LDA run on LuAuSn (P63mc) finished: volume per atom = 21.4 Å³/atom; vs experiment: LuAuSn (F-43m): volume 23.58 Å³/atom (diffraction)
PBE run on Cu4CoNiSn2 (Amm2), (1,1) superlattice finished: density of states N(E) averaged over approximately EF ± 0.4 eV = 0.583 states/eV per atom